AlGaTe5 (I-4) by rSCAN → computed E_gap 1.50 eV
ordered Mg0.75Zn0.25O (P3m1), +2% uniaxial strain along [0001], other dimensions held by r2SCAN → strain energy E_s 3.051 meV atom⁻¹, uniaxial stress (tension positive) 4.411 GPa
wolframite InTaO4 (P2/c), -0.5% uniaxial strain along [010] by HSE06 → computed E_gap 5.32 eV
AgIn3Sb2Te2 (P-4m2) by r²SCAN+SOC (remark: doubtful: it includes the strain energy of another functional's geometry) → formation enthalpy -0.30 eV atom⁻¹
La2NiP2 (I4/mmm), +3% biaxial strain in the (100) plane by HSE06 → average DOS within approximately ±0.2 eV of the Fermi level 0.137 states/eV per atom, strain energy E_s 17.74 meV atom⁻¹, mean in-plane stress σ_∥ (positive = tensile) 3.696 GPa
Cd2ZnTe3 (Cmc21) by PET-OMat-S (machine-learned potential) → isotropic shear modulus μ (Hill approximation) 15.33 GPa, aggregate Young's modulus Y (VRH) 40.38 GPa, Poisson's ratio (Voigt–Reuss–Hill average) 0.317, aggregate compressional wave velocity V_P 3.232 km/s, aggregate shear-wave velocity V_S 1.672 km/s, Debye temperature from elastic wave velocities 172.1 K
Cr3Ge (Pm-3m) by PBEsol+DMFT → largest screened d-shell local moment in the paramagnetic phase 0.584 μ_B, largest instantaneous d-shell moment m_inst 2.038 μ_B, mass enhancement m*/m 1.593
rhombohedral Al4C3, +1% biaxial strain in the (10-10) plane by DD-r²SCANH → computed smallest direct gap 3.118 eV
BaVNiAs2 (I-4m2) by PBEsol → average DOS within approximately ±0.2 eV of the Fermi level 0.497 states/eV per atom, spin polarisation near the Fermi level 64.14 %, isotropic shear modulus μ (Hill approximation) 38.45 GPa, aggregate Young's modulus Y (VRH) 98.17 GPa, single-crystal elastic constant C11 132.1 GPa, single-crystal elastic constant C12 45.27 GPa
BaZrP2O8 (P-3m1) by LDA → lowest optical phonon frequency at Γ (imaginary shown as negative) -45.20 cm^-1
La6MnZnN2 (I4/mmm), +2.4% biaxial strain in the (110) plane by MACE-MPA-0 (machine-learned potential) → lowest optical phonon frequency at Γ (imaginary shown as negative) 38.66 cm^-1
rock-salt SrO (Fm-3m), +2.4% biaxial strain in the (110) plane by PET-OMAD-S (machine-learned potential) → mean atomic volume 17.4 A^3/atom; vs experiment: unstrained SrO (Fm-3m): volume = 17.01 Å³/atom (diffraction)
isoferroplatinum (FePt3) by PBEsol+DMFT (remark: not the ground state) → largest screened d-shell local moment in the paramagnetic phase 2.924 μ_B, largest instantaneous d-shell moment m_inst 3.060 μ_B
anti-K2NiF4-type Ca4Bi2O by HSEsol → computed smallest direct gap 1.697 eV
PdAuIn2 (Fm-3m) by PBEsol → mean atomic volume 18.3 A^3/atom
Hf3Si (Pm-3m) by PBEsol → mean atomic volume 18.8 A^3/atom
VRuGe (P-6m2), on the lattice of NbRuGe by SCAN → average DOS within approximately ±0.2 eV of the Fermi level 0.714 states/eV per atom, mean carrier speed at the Fermi energy 4.017 10⁵ m/s
Be2Zn3STe4 (R3m) by r2SCAN → lowest optical phonon frequency at Γ (imaginary shown as negative) 32.76 cm^-1, mean electronic dielectric constant ε_∞ 7.095, long-wavelength refractive index n_∞ averaged over polarisation directions 2.664
ordered Mg0.5Zn0.5La (Fm-3m) by WC → mean atomic volume 27.3 A^3/atom
TaNbN2 (Cmc21) by LDA → formation enthalpy -1.58 eV atom⁻¹
Ge5SSe2Te2 (R3m) by LDA → mean atomic volume 22.7 A^3/atom
Be2Mg2Se3Te (R3m) by PBEsol → lowest optical phonon frequency at Γ (imaginary shown as negative) 21.48 cm^-1
HfMo2C2N (P3m1) by PBEsol → average DOS within approximately ±0.2 eV of the Fermi level 0.438 states/eV per atom, isotropically averaged Drude plasma energy 3.471 eV, in-plane Drude plasma frequency 4.189 eV, intraband plasma energy for polarisation parallel to the c axis 1.024 eV, ⟨ρλ⟩ (orientational average) 16.47 10⁻¹⁶ Ω m², basal-plane ρλ 11.39 10⁻¹⁶ Ω m²
Ga2AlPAs2 (P3m1) by r2SCAN → formation enthalpy -0.54 eV atom⁻¹